DFT results

Formula; Symmetry; Case; Method; Remark; Calculated band gap [eV]; lab value
HfSiO₄; I4₁md, tetragonal; in the unit cell of HfTiO₄; DFT (PBE); -; 2.79; unstrained HfSiO4 (amorphous): band gap 6.0 eV
GaTlZnO₄; R3m, rhombohedral; +2% strain along [112̄0], no Poisson relaxation; HSE03; -; 1.44; -
hexagonal LiO; -; -; PBE0; -; 5.15; optical gap 3.0 eV (powder, 295 K, UV/Vis diffuse reflectance)
MoSSe; P-6m2; +1.8% shear strain between [1-100] and [11-20]; GFN1-xTB (tight binding); -; 0.53; MoSSe (P3m1): optical gap 1.68 eV (film, 1 layer, photoluminescence)
SnSi₂; P3̄m1, trigonal; -; DFT (PBEsol); -; 0.00; -
Sc₂H₃P₃O₉; P6₃/m, hexagonal; (0001) in-plane biaxial strain of +1.5%, no out-of-plane cell relaxation; DFT (LDA); -; 4.43; -
Ge2As2Te5; P-3m1; -; HSE06@PBE; doubtful: the k-points may have missed a band edge, or a crossing of bands; 0.54; -
TlGaSSe; -; sheet; HSEsol; -; 1.10; -
2H-SnS2; P-3m1; +3% biaxial strain in the (0001) plane; DFT (LDA); -; 0.69; unstrained SnS2 (hexagonal, P-3m1): band gap 2.3 eV
ordered W₀.₇₅Mo₀.₂₅Te₂; -; ultrathin sheet; HSE06@PBE; -; 1.63; -
Zn₃Mg₃S₅Se; P3m1, trigonal; -; HSE06@PBE; -; 2.88; -
Hf₂Te₂P; -; ultrathin sheet; DFT (PBEsol); -; 0.00; -
ZrHfGe₂O₈; P2, monoclinic; -; HSE06@PBE; -; 5.15; -
Sn3ICl5; -; sheet; DFT (PBEsol); -; 2.21; -
ordered Sn₀.₅Ge₀.₅O₂; I4₁md, tetragonal; (001) in-plane biaxial strain of +3%, no out-of-plane cell relaxation; PBE0; -; 3.11; -
AlSc₂N₃; Immm, orthorhombic; (001) in-plane biaxial strain of +3%, no out-of-plane cell relaxation; r²SCAN+rVV10; -; 0.94; -